DFT results

Calculations on AlB2-type TaB2 in P6/mmm with PET-MAD-S 1.6 (machine-learned potential) yield a formation energy of -0.70 eV per atom. In the lab, it shows a formation enthalpy of -188.7 kJ/mol (298 K, fluorine bomb calorimetry).

With PBEsol, we obtain for trizinc diantimonide in C2/m ((010)-plane biaxial strain: +2.4%) a volume of 25.2 Å³ per atom.

With BEEF-vdW, we obtain for C1 In2 N2 O2 in P63/mmc a lowest optical phonon at the zone centre (negative if imaginary) of 24.82 cm⁻¹.

Calculations on C10H6S2 in P-1 with rVV10 yield a volume of 11.1 Å³ per atom. When it is measured, the volume is 11.80 Å³/atom (298 K, diffraction).